Computed values

1. MoNb₂TiN₄ (P-6m2), (11-20) slab, 4.4 Å thick film: PBEsol density of electronic states g(E) within roughly 0.2 eV on either side of the Fermi level 0.483 states/eV per atom
2. ordered Hf₀.₅Zr₀.₅N (R-3m), (10-10) slab, 5.5 Å thick film: PBE density of electronic states g(E) within roughly 0.2 eV on either side of the Fermi level 0.419 states/eV per atom
3. Cu3Sn (P63/mmc), (0001) surface, 6.5 Å film: WC density of electronic states g(E) within roughly 0.2 eV on either side of the Fermi level 0.444 states/eV per atom
4. NiPdCoFe₃ (Amm2), (010) slab, 5.3 Å thick film: r2SCAN+rVV10 density of electronic states g(E) within roughly 0.2 eV on either side of the Fermi level 0.765 states/eV per atom, degree of spin polarisation around E_F -63.07 %, largest single-site spin moment (m_max) 3.191 Bohr magnetons
5. MnFeNi (P3m1): PBEsol density of electronic states g(E) within roughly 0.2 eV on either side of the Fermi level 1.277 states/eV per atom, average band velocity magnitude at E_F 2.806 10⁵ m/s, isotropic shear modulus μ (Hill approximation) 146.4 GPa, Hill Young's modulus E_H 374.3 GPa, elastic tensor component C11 534.7 GPa, elastic tensor component C12 196.4 GPa; vs experiment: MnFeNi (alloy, Fm-3m): shear modulus 76.1 GPa (293 K)
6. TiRuO4 (P-421m), (100) surface, 4.7 Å film: r2SCAN+SOC density of electronic states g(E) within roughly 0.2 eV on either side of the Fermi level 0.919 states/eV per atom
7. NiLiO₂ (I4₁/amd), (001) slab, 4.2 Å thick film: PBE density of electronic states g(E) within roughly 0.2 eV on either side of the Fermi level 0.618 states/eV per atom
8. NiO, (001) film, about 8 Å thick: WC (remark: not the ground state) density of electronic states g(E) within roughly 0.2 eV on either side of the Fermi level 1.018 states/eV per atom, degree of spin polarisation around E_F -26.05 %, largest single-site spin moment (m_max) 1.182 Bohr magnetons
9. Mo (Im-3m): PW91 density of electronic states g(E) within roughly 0.2 eV on either side of the Fermi level 0.641 states/eV per atom, average band velocity magnitude at E_F 7.798 10⁵ m/s
10. AlAu₂Mn (Fm-3m): RPBE density of electronic states g(E) within roughly 0.2 eV on either side of the Fermi level 0.407 states/eV per atom, average band velocity magnitude at E_F 7.980 10⁵ m/s, degree of spin polarisation around E_F -29.67 %, largest single-site spin moment (m_max) 3.798 Bohr magnetons
11. Janus PtSSe (P3m1), sheet, 4 layers: PBEsol (remark: doubtful) density of electronic states g(E) within roughly 0.2 eV on either side of the Fermi level 0.173 states/eV per atom
12. NiSi (Pmmn), (100) surface, 17.7 Å film: PBEsol density of electronic states g(E) within roughly 0.2 eV on either side of the Fermi level 0.304 states/eV per atom